Within PBEsol, ordered Hf$_{0.5}$Ti$_{0.5}$GeO$_4$ in Immm, orthorhombic is found to have a unit-cell edge length a of 5.931 Å, a lattice constant b of 6.450 Å and a c-axis length of 6.548 Å. face-centered cubic Cd was studied in PBEsol, where its unit-cell edge length a equals 4.361 Å, its density equals 9.005 g/cm^3, its mean NN distance equals 3.083 Å and its shortest interatomic distance equals 3.083 Å. As measured, Cd (hcp, P63/mmc) has a density of 8650 kg/m³ (293 K). GaRhLi$_2$ in F$\bar{4}$3m, cubic was studied in PBEsol, where its unit-cell edge length a equals 5.910 Å, its density equals 6.002 g/cm^3, its mean NN distance equals 2.559 Å and its shortest interatomic distance equals 2.559 Å. In the lab, GaRhLi2 (F-43m) shows a = 6.032 Å. hexagonal close-packed Os was studied in r2SCAN, where its unit-cell edge length a equals 2.737 Å and its c-axis length equals 4.320 Å. Experiment gives Os (P63/mmc) a = 2.735, c = 4.319 Å (hcp, 293 K). Ta at the Zr position (site 3 of 3) in NbZr$_3$Hf$_2$N$_6$ in P3m1, trigonal (x_Ta = 16.7%) was studied in PBEsol, where its unit-cell edge length a equals 3.095 Å, its c-axis length equals 16.35 Å, its mean dopant-site bond length (CN = 6) equals 2.220 Å and its atomic volume change ΔΩ/Ω$_0$ equals -1.042 %. NiB in Cmcm, orthorhombic was studied in PBE, where its unit-cell edge length a equals 2.948 Å, its lattice constant b equals 7.368 Å and its c-axis length equals 2.982 Å. As measured, it has a = 2.925, b = 7.396, c = 2.966 Å (diffraction, on the paper's own axes). B20 RuSi was studied in LDA, where its unit-cell edge length a equals 4.667 Å. Experimentally, it has a = 4.73 Å (FeSi type (B20)). Within PBE+D3(BJ), In at the W position (next to 6 S) in ordered WS$_{1.5}$Te$_{0.5}$ in P$\bar{3}$m1, trigonal (x_In = 8.33%) is found to have a unit-cell edge length a of 3.281 Å, a c-axis length of 24.97 Å, a mean dopant-site bond length (CN = 6) of 2.622 Å and an atomic volume change ΔΩ/Ω$_0$ of 2.182 %. P at the C position in Al$_2$CO in P$\bar{6}$m2, hexagonal (1 out of 8) was studied in r2SCAN, where its unit-cell edge length a equals 3.566 Å, its c-axis length equals 4.120 Å, its mean dopant-site bond length (CN = 5) equals 2.325 Å and its atomic volume change ΔΩ/Ω$_0$ equals 9.733 %. Within PBE+D3(BJ), PtSeTe in P3m1, trigonal is found to have a unit-cell edge length a of 3.923 Å and a c-axis length of 4.900 Å. Within PBEsol, Zr$_2$CSi in Pmc2$_1$, orthorhombic is found to have a unit-cell edge length a of 3.391 Å, a lattice constant b of 5.028 Å, a c-axis length of 6.720 Å, a density of 6.450 g/cm^3, a mean NN distance of 2.347 Å and a shortest interatomic distance of 2.146 Å. Ga3Al2Sb5 in Cm was studied in PBEsol, where its unit-cell edge length a equals 7.517 Å, its lattice constant b equals 4.340 Å and its c-axis length equals 17.88 Å.